Computed values

We ran DFT (PBEsol) on cubic WNbMo<sub>2</sub> (Fm-3m, cubic) and found that its calculated band gap is 0.00 eV. Experimentally, La2O3 (P-3m1) has a band gap of 6.0 eV (indirect, approximate). We ran GW (G0W0 from PBE) on A-La<sub>2</sub>O<sub>3</sub> and found that its calculated band gap is 5.77 eV. When orthorhombic ordered In<sub>0.5</sub>Al<sub>0.25</sub>Ga<sub>0.25</sub>As<sub>0.5</sub>P<sub>0.5</sub> (Pmm2, orthorhombic) (2 + 2 superlattice) is calculated with HSE06@PBE, the calculated band gap is 1.42 eV. When monoclinic ordered Hf<sub>0.5</sub>Zr<sub>0.5</sub>Se<sub>0.5</sub>S<sub>0.5</sub>Te (Pm, monoclinic) (1 + 1 superlattice) is calculated with DFT (PBEsol), the calculated band gap is 0.00 eV. When a 2D sheet of ZrTe<sub>2</sub> is calculated with r2SCAN meta-GGA, the calculated band gap is 0.00 eV. When a sheet of MoS2 (two layers, turned 180°, S over S) is calculated with LDA (VWN)+SOC, the calculated band gap is 1.48 eV. When Zn2PI (P3m1) is calculated with HSE06 hybrid DFT, the calculated band gap is 1.68 eV. Measurements on LiGaS2 (Pna21) find an optical gap of 4.02 eV (at 80 K, from a Tauc plot of absorption, on a single crystal). We ran HSE06 hybrid DFT on LiGaS2 (P-3m1) and found that its calculated band gap is 2.41 eV.